{"formula": "Ru2CoPtSi8", "sg": "R3m", "xc": "DFT-PBEsol", "atomic volume [Å^3/atom]": 14.4}
{"formula": "CuGeO2", "sg": "P4/nmm", "xc": "rVV10", "remark": "without LO-TO splitting", "ω_max(Γ) [1/cm]": 597}
{"formula": "Ag2CuSn", "sg": "P2_1/m", "case": "(100) in-plane biaxial strain of +4.5%", "xc": "DFT (LDA)", "a [angstrom]": 4.567, "b-axis length [angstrom]": 4.689, "unit-cell parameter c [angstrom]": 6.253, "density [g/cm³]": 9.871, "mean nearest-neighbor separation [angstrom]": 2.681, "minimum first-shell coordination distance d_min of Ag [angstrom]": 2.655}
{"formula": "SiO2", "sg": "Pccn", "case": "+3% biaxial strain in the (100) plane, other dimensions held", "xc": "DFT-r2SCAN", "mean nearest-neighbor separation [angstrom]": 1.630, "minimum first-shell coordination distance d_min of Si [angstrom]": 1.629, "longest center-to-vertex distance in the Si coordination polyhedron [angstrom]": 1.635}
{"formula": "CsO", "sg": "Immm", "case": "pressurized to 4 GPa", "xc": "DFT (LDA)", "lowest zone-centre optic mode frequency (negative when imaginary) [1/cm]": 88.81}
{"formula": "2H-WSe2", "case": "(0001) in-plane biaxial strain of +2.4%", "xc": "DFT (LDA)", "atomic volume [Å^3/atom]": 20.3, "observed": "unstrained WSe2 (P63/mmc): volume 20.26 Å³/atom (diffraction)"}
{"formula": "ZnTe", "sg": "F-43m", "case": "+0.8% biaxial strain in the (001) plane", "xc": "GW (G0W0@PBE)", "calculated E_g^dir [eV]": 2.183, "observed": "unstrained ZnTe (F-43m): band gap 2.39 eV (2 K)"}
{"formula": "Ba2ZrPbO6", "sg": "P4/mmm", "case": "under uniaxial strain of +3% in the [001] direction, other dimensions fixed", "xc": "GLLB-SC", "electron effective mass m* [m_e]": 0.24}
{"formula": "ScGaIn2O6", "sg": "R3", "case": "+1.8% shear strain between [11-20] and [0001]", "xc": "DFT-PBEsol", "energy difference ΔE with respect to the unstrained lattice [meV/atom]": 0.806, "shear stress [GPa]": 1.212}
{"formula": "GeSiO4", "sg": "Cmmm", "case": "(001) in-plane biaxial strain of -1.5%", "xc": "DFT-PBEsol", "longest center-to-vertex distance in the Ge coordination polyhedron [angstrom]": 1.889, "out-of-plane strain normal to (001) [%]": 0.915}
{"formula": "In2GaAlS6", "sg": "P-6m2", "xc": "PBE0@PBE", "calculated E_g^dir [eV]": 2.009}
{"formula": "Na6Cl5I", "sg": "Cmmm", "case": "(001) in-plane biaxial strain of +0.5%", "xc": "DFT-PBE", "remark": "doubtful", "orientationally averaged effective hole mass (harmonic average) [m_e]": 1.299}
{"formula": "MgZn7O8", "sg": "R3m", "case": "-1.5% biaxial strain in the (10-10) plane", "xc": "DFT-PBE", "unit-cell parameter c [angstrom]": 63.06, "density [g/cm³]": 5.194, "mean nearest-neighbor separation [angstrom]": 1.991, "minimum first-shell coordination distance d_min of Mg [angstrom]": 1.978, "longest center-to-vertex distance in the Mg coordination polyhedron [angstrom]": 1.984, "out-of-plane strain normal to (10-10) [%]": 1.571}
{"formula": "Li2CdSnGa2", "sg": "R3m", "xc": "DFT-PBE", "lowest zone-centre optic mode frequency (negative when imaginary) [1/cm]": 70.68}
{"formula": "Pb2ZrSnO6", "sg": "P4/mmm", "xc": "DFT-PBE", "atomic volume [Å^3/atom]": 14.5}
{"formula": "BaMn2P2", "sg": "I4/mmm", "xc": "DFT-PBEsol", "remark": "not the ground state", "density [g/cm³]": 5.566, "mean nearest-neighbor separation [angstrom]": 2.492, "a [angstrom]": 3.837, "unit-cell parameter c [angstrom]": 12.53, "average distance from the P site to its 4 nearest neighbors [angstrom]": 2.289, "observed": "a = 4.038, c = 13.065 Å (ThCr2Si2-type tetragonal, 300 K, powder XRD)"}
{"formula": "zinc-blende CdS", "xc": "DFT-PBE", "density [g/cm³]": 4.588, "mean nearest-neighbor separation [angstrom]": 2.570, "a [angstrom]": 5.936, "average distance from the S site to its 4 nearest neighbors [angstrom]": 2.570, "observed": "density 4.82 g/cm³ (cubic), a = 5.83 Å (zincblende, 300 K)"}
{"formula": "TaNbO5", "sg": "C2/m", "case": "100% unlike-species pairs, C2/m ordering", "xc": "DFT-PBE", "total energy with respect to the C2/m configuration with 0% unlike-atom pairs [meV/atom]": 1.695}
{"formula": "Mn2STe", "sg": "R3m", "xc": "PW91", "density of states N(E) averaged over approximately E_F ± 0.2 eV [states/eV per atom]": 0.545, "mean Fermi speed [10⁵ m/s]": 1.793, "spin polarization near the Fermi level [%]": -48.39, "maximum spin magnetic moment on a single atom [μB]": 4.242}
{"formula": "Nb2CGa MAX phase", "xc": "DFT-r2SCAN", "density [g/cm³]": 7.696, "mean nearest-neighbor separation [angstrom]": 2.344, "a [angstrom]": 3.137, "unit-cell parameter c [angstrom]": 13.55, "average distance from the Ga site to its 12 nearest neighbors [angstrom]": 2.980, "observed": "density 7.73 g/cm³, a = 3.131 Å (Cr2AlC type)"}
{"formula": "Ga3As2Sb", "sg": "P3m1", "xc": "DFT-PBE", "enthalpy of formation [eV per atom]": -0.26}
{"formula": "Al2InN3", "sg": "P-3m1", "case": "(0001) in-plane biaxial strain of -2%", "xc": "DFT-PBE", "calculated band-gap energy [eV]": 2.40}
{"formula": "Pb2Ge", "sg": "Fm-3m", "xc": "DFT (LDA)", "density of states N(E) averaged over approximately E_F ± 0.2 eV [states/eV per atom]": 0.321, "mean Fermi speed [10⁵ m/s]": 8.439, "isotropic shear modulus μ (Hill approximation) [GPa]": 4.48, "Young's modulus E in the Hill approximation [GPa]": 13.05, "single-crystal elastic constant C11 [GPa]": 61.25, "single-crystal elastic constant C12 [GPa]": 43.04}
{"formula": "HgZnSSe", "sg": "R3m", "case": "-1.2% uniaxial strain along [0001]", "xc": "DFT (LDA)", "atomic volume [Å^3/atom]": 22.4}
{"formula": "GeSi14C", "sg": "P3m1", "xc": "PET-OMat-S (machine-learned potential)", "isotropic shear modulus μ (Hill approximation) [GPa]": 57.12, "Young's modulus E in the Hill approximation [GPa]": 140.8, "single-crystal elastic constant C11 [GPa]": 161.4, "single-crystal elastic constant C12 [GPa]": 52.23, "single-crystal elastic constant C13 [GPa]": 38.56, "single-crystal elastic constant C33 [GPa]": 210.8}
{"formula": "Hf2TiGeO8", "sg": "Cm", "case": "(001) in-plane biaxial strain of +1%", "xc": "DFT-PBEsol", "energy difference ΔE with respect to the unstrained lattice [meV/atom]": 2.347, "average in-plane stress (tensile positive) [GPa]": 3.010}
{"formula": "GeSSe", "case": "2D sheet, biaxial in-plane strain ε = +1.5%", "xc": "DFT-PBEsol", "mean nearest-neighbor separation [angstrom]": 2.481, "thickness between the outermost atoms [angstrom]": 2.867, "minimum first-shell coordination distance d_min of S [angstrom]": 2.454, "longest center-to-vertex distance in the S coordination polyhedron [angstrom]": 2.454}
{"formula": "anatase TiO2", "sg": "I4_1/amd", "case": "(110) in-plane biaxial strain of -3%", "xc": "r2SCAN+rVV10", "atomic volume [Å^3/atom]": 11.1, "observed": "unstrained TiO2 (I41/amd): volume 11.36 Å³/atom (diffraction)"}
{"formula": "Mn2SeTe", "sg": "P2/m", "case": "-3% [001] uniaxial strain", "xc": "PBEsol+U", "maximum spin magnetic moment on a single atom [μB]": 4.526}
{"formula": "cubic K2SnBr6", "case": "under biaxial strain of -1.5% in the (110) plane, other dimensions fixed", "xc": "DFT-PBE", "lowest zone-centre optic mode frequency (negative when imaginary) [1/cm]": -33.04}
{"formula": "Hf2Pt2S7Se", "sg": "Cm", "xc": "revPBE", "calculated E_g^dir [eV]": 0.881}
{"formula": "ZrTi3Si4", "sg": "Pmm2", "xc": "DFT (LDA)", "a [angstrom]": 3.630, "b-axis length [angstrom]": 7.413, "unit-cell parameter c [angstrom]": 4.436, "density [g/cm³]": 4.829, "mean nearest-neighbor separation [angstrom]": 2.583}